Calculated properties

Compound	Symmetry	Case	Method	Remark	V/N [Å³ per atom]	lab value
fcc titanium	-	-	DFT-PBEsol	-	17	Ti (P63/mmc): volume 17.66 Å³/atom (diffraction)
TaV2MoO6	R3	+0.8% biaxial strain in the (0001) plane	PET-OMat-S (machine-learned potential)	doubtful: it relaxed to a cell whose proportions differ from the given one's by over 8%	12	-
CoNi7	Fm-3m	-	DFT-PBEsol	-	10	-
WMoRuNi	Pmm2, no. 25	-0.8% uniaxial strain parallel to [010]	AM05	-	14	-
B2 PdIn	-	biaxially strained by +3% in the (111) plane	vdW-DF-cx	-	18	-
CuSnSb2	I-42d, no. 122	1.5 GPa	WC	-	29	-
NiTa3Nb2Ru6	P4mm, no. 99	-	DFT-HSE06	-	15	-
V2CrCo9	P4/mmm	-	DFT-PBEsol	-	10	-